Simulation summary

r2SCAN meta-GGA run on Cs2Pt3S4 (Fmmm, orthorhombic) finished: a = 6.459 Å, b-axis length = 10.98 Å, length of lattice vector c = 13.93 Å [experiment: a = 6.39, b = 10.86, c = 13.6 Å (diffraction, on the paper's own axes)]